Calculated properties

## tetragonal ordered In$_{0.5}$Al$_{0.5}$S in I4/mcm
LDA results
calculated energy gap: 0.00 eV

## rhombohedral CsBrF$_{6}$ in R$\bar{3}$m, biaxially strained by +1.5% in the (11$\bar{2}$0) plane
r²SCAN results
calculated energy gap: 4.15 eV

## monoclinic CdHg$_{2}$ZnTe$_{4}$ in Cm
LDA results
calculated energy gap: 0.00 eV

## tetragonal AgO
TASK results
calculated energy gap: 0.26 eV
experimental value: AgO (P21/c): band gap 1.0 eV (lower end of a quoted experimental range)

## trigonal CsZnGaF$_{6}$ in P312
HSE results
calculated energy gap: 7.40 eV

## monoclinic Ca$_{4}$Se$_{2}$BrCl$_{3}$ in Cm
evGW0@r²SCAN results
calculated energy gap: 5.95 eV

## orthorhombic NbTiAl in Imma
MS-PBEl results
calculated energy gap: 0.00 eV

## monoclinic Co$_{2}$Fe in C2/c
HSE results
calculated energy gap: 0.00 eV

## tetragonal SrNi$_{2}$Ge$_{2}$ in I4/mmm
r²SCAN+SOC results
calculated energy gap: 0.00 eV
experimental value: band gap 0 eV (ThCr2Si2 type, a metal, no gap)

## tetragonal AgScPbO$_{4}$ in I$\bar{4}$
PBE0 results
calculated energy gap: 2.99 eV

## CrC4 in Pnnm, on the lattice of CrB4
r²SCAN results
calculated energy gap: 0.00 eV

## monoclinic scandium aluminum gallium silicide (Sc6AlGaSi4) in C2/m, -0.8% equibiaxial strain in (001)
HSE results
calculated energy gap: 0.00 eV

## Hf2CS MAX phase in P63/mmc
HISS results
calculated energy gap: 0.00 eV

## Sr2BiSbO6 in R-3, at 8 GPa
r²SCAN results
calculated energy gap: 2.93 eV

## orthorhombic HfV$_{2}$TaC$_{4}$ in Pmm2, lattice parameters set to TiV$_{2}$TaC$_{4}$ values
r²SCAN results
calculated energy gap: 0.00 eV

## monoclinic AgBSe$_{2}$ in C2/m
rev-vdW-DF2 results
calculated energy gap: 0.00 eV